[SevenNet-0 (machine-learned potential)] Au3CdSn intermetallic (space group P3m1, #156) (remark: without LO-TO splitting): ω_max(Γ) = 129 cm^-1
[PBEsol] SnGeSi2O8 (space group Pmmm) (remark: without LO-TO splitting): ω_max(Γ) = 913 cm^-1
[PBE] Be2Ta (space group Fd-3m) (remark: without LO-TO splitting): ω_max(Γ) = 631 cm^-1
[r²SCAN] 8H-ZnS (space group P63mc, #186), uniaxial [0001] strain of +3% (remark: without LO-TO splitting): ω_max(Γ) = 332 cm^-1 [lab value: unstrained ZnS (F-43m): highest zone-centre phonon 277 cm⁻¹ (Raman scattering at room temperature)]
[MACE-MPA-0 (machine-learned potential)] BVSi2 (space group R3m, #160) (remark: without LO-TO splitting): ω_max(Γ) = 512 cm^-1
[PBE+D3(BJ)] Sb2S3 (space group C2/m, #12), +3% isotropic strain within the (001) plane (remark: without LO-TO splitting): ω_max(Γ) = 312 cm^-1
[MACE-MPA-0 (machine-learned potential)] TiNbGe2 (titanium niobium germanide) (space group Cmmm, #65) (remark: without LO-TO splitting): ω_max(Γ) = 254 cm^-1
[GFN1-xTB (tight binding)] 2H-Si (remark: without LO-TO splitting): ω_max(Γ) = 439 cm^-1 [lab value: highest zone-centre phonon 516 cm⁻¹ (4-layer polytype, powder, Raman at room temperature)]
[LDA] RhCo3Ni4Al8 intermetallic (space group P4/mmm, #123) (remark: without LO-TO splitting): ω_max(Γ) = 405 cm^-1
[LDA] ZrMoCN (space group R3m, #160) (remark: without LO-TO splitting): ω_max(Γ) = 660 cm^-1
[MACE-MPA-0 (machine-learned potential)] LaScAl2O6 (lanthanum scandium aluminum oxide) (space group Imm2, #44) (remark: without LO-TO splitting): ω_max(Γ) = 726 cm^-1
[MACE-MPA-0+D3(BJ) (machine-learned potential)] Sb2Te3 (space group R-3m, #166), -1.5% isotropic strain within the (0001) plane (remark: without LO-TO splitting): ω_max(Γ) = 178 cm^-1 [lab value: unstrained Sb2Te3 (rhombohedral, R-3m): highest zone-centre phonon 165 cm⁻¹ (Raman spectroscopy)]
[PET-OMAD-S (machine-learned potential)] LiZrPt2 intermetallic (space group Fm-3m, #225) (remark: without LO-TO splitting): ω_max(Γ) = 376 cm^-1
[SevenNet-0+D3(BJ) (machine-learned potential)] Al4Sb3Bi (space group P-4m2, #115) (remark: without LO-TO splitting): ω_max(Γ) = 311 cm^-1
[PET-MAD-S 1.6 (machine-learned potential)] CaGe3Se2S2 (space group P4/mmm, #123) (remark: without LO-TO splitting): ω_max(Γ) = 261 cm^-1
[SevenNet-0 (machine-learned potential)] ZrWN (zirconium tungsten nitride) (space group P3m1, #156) (remark: without LO-TO splitting): ω_max(Γ) = 480 cm^-1
[rigid-ion Morse (force field)] SnSiO4 (space group Cmmm, #65), -4.5% isotropic strain within the (100) plane (remark: without LO-TO splitting): ω_max(Γ) = 1038 cm^-1
[MACE-MPA-0 (machine-learned potential)] NiCuAl2 (space group P4/mmm), +1.2% biaxial strain in the (001) plane (remark: without LO-TO splitting): ω_max(Γ) = 336 cm^-1
[PET-OMAD-S (machine-learned potential)] In3Ga3NSb5 (space group Cm) (remark: without LO-TO splitting): ω_max(Γ) = 538 cm^-1
[PET-MAD-S 1.6 (machine-learned potential)] TaNbAs2O10 (space group Pm, #6) (remark: without LO-TO splitting): ω_max(Γ) = 944 cm^-1
[r²SCAN] ScInN2 (scandium indium nitride) (space group P4/mmm, #123), uniaxial [110] strain of -3% (remark: without LO-TO splitting): ω_max(Γ) = 521 cm^-1
[PBE+D3] double perovskite Cs2CuBiCl6, at 2 GPa (remark: without LO-TO splitting): ω_max(Γ) = 280 cm^-1
[GFN1-xTB (tight binding)] C (space group Fmmm, #69) (remark: without LO-TO splitting): ω_max(Γ) = 1499 cm^-1 [lab value: C (Fmmm): highest zone-centre phonon 1584 cm⁻¹ (nanostructure, Raman)]
[PBEsol] TaIrCoNi intermetallic (space group Pmmm, #47) (remark: without LO-TO splitting): ω_max(Γ) = 257 cm^-1
[PBE] BaAg2Se2 (barium silver selenide) (space group I4/mmm, #139) (remark: without LO-TO splitting): ω_max(Γ) = 154 cm^-1
[PBE] Al4P2AsSb (space group Cm, #8) (remark: without LO-TO splitting): ω_max(Γ) = 412 cm^-1
[SevenNet-l3i5 (machine-learned potential)] In2Ga3Sb5 (indium gallium antimonide) (space group C2, #5) (remark: without LO-TO splitting): ω_max(Γ) = 181 cm^-1
[MACE-MPA-0 (machine-learned potential)] Ni8CAs (space group P4/mmm, #123) (remark: without LO-TO splitting): ω_max(Γ) = 963 cm^-1
[MACE-MPA-0 (machine-learned potential)] TiSi (titanium silicide) (space group Cmmm, #65), uniaxial [001] strain of -2.4% (remark: without LO-TO splitting): ω_max(Γ) = 392 cm^-1
[LDA] tausonite (SrTiO3), uniaxial [001] strain of -3% (remark: without LO-TO splitting): ω_max(Γ) = 635 cm^-1 [lab value: unstrained SrTiO3 (cubic perovskite, Pm-3m): highest zone-centre phonon 546 cm⁻¹ (earlier experimental reports)]
[PBE] In5P2As3 (space group Imm2), +2% biaxial strain in the (010) plane (remark: without LO-TO splitting): ω_max(Γ) = 293 cm^-1
[PBE] SiGe (space group P-3m1) (remark: without LO-TO splitting): ω_max(Γ) = 469 cm^-1 [lab value: Si0.5Ge0.5 (diamond-type random alloy, Fd-3m): highest zone-centre phonon 490 cm⁻¹ (film, 300 K, Raman scattering)]